{"formula": "Ba2(SeO3)(SeO4)", "sg": "P21/c", "xc": "r2SCANh", "volume [Å³/atom]": 16.9}
{"formula": "IrF5", "sg": "Cmcm", "xc": "DFT-PBE", "volume [Å³/atom]": 20.6}
{"formula": "CuCl2", "sg": "Pnnm", "xc": "r2SCAN+rVV10", "volume [Å³/atom]": 21.0, "experiment": "CuCl2 (C2/m): volume = 21.92 Å³/atom (diffraction)"}
{"formula": "TlBO2", "sg": "R3", "xc": "DFT (r2SCAN)", "volume [Å³/atom]": 16.9, "experiment": "TlBO2 (P41): volume = 15.91 Å³/atom (diffraction)"}
{"formula": "Li5P3O4N4", "sg": "P1", "xc": "DFT (r2SCAN)", "volume [Å³/atom]": 9.4}
{"formula": "NaBO2", "sg": "R-3c", "xc": "hybrid DFT (HSE06)", "volume [Å³/atom]": 11.0, "experiment": "volume = 11.08 Å³/atom (diffraction)"}
{"formula": "Na3Mg2HgAs3", "sg": "P4/nmm", "xc": "DFT (r2SCAN)", "volume [Å³/atom]": 23.3}
{"formula": "Pb2LuSbO6", "sg": "P21/c", "xc": "r2SCANh", "volume [Å³/atom]": 14.0}
{"formula": "EuTa2NbO6", "sg": "Immm", "xc": "DFT (r2SCAN)", "volume [Å³/atom]": 12.4}
{"formula": "Co6NiPd", "sg": "P63/mmc", "xc": "DFT (r2SCAN)", "volume [Å³/atom]": 11.3}
{"formula": "Na5LiAs2", "sg": "P-6m2", "xc": "DFT-PBE", "volume [Å³/atom]": 23.9}
{"formula": "Mn2O3", "sg": "P-31c", "xc": "r2SCAN+U", "volume [Å³/atom]": 10.3, "experiment": "Mn2O3 (Ia-3): volume = 10.45 Å³/atom (diffraction)"}
{"formula": "NpSi2", "sg": "I41/amd", "xc": "DFT (r2SCAN)", "volume [Å³/atom]": 19.0}
{"formula": "Hf2Au2In", "sg": "P42/mnm", "xc": "DFT (r2SCAN)", "volume [Å³/atom]": 19.9}
{"formula": "K5YO4", "sg": "I-42m", "xc": "DFT (r2SCAN)", "volume [Å³/atom]": 21.4}
{"formula": "SrNb2O6", "sg": "Pmm2", "xc": "hybrid DFT (HSE06)", "volume [Å³/atom]": 13.7, "experiment": "SrNb2O6 (P21/c): volume = 13.18 Å³/atom (diffraction)"}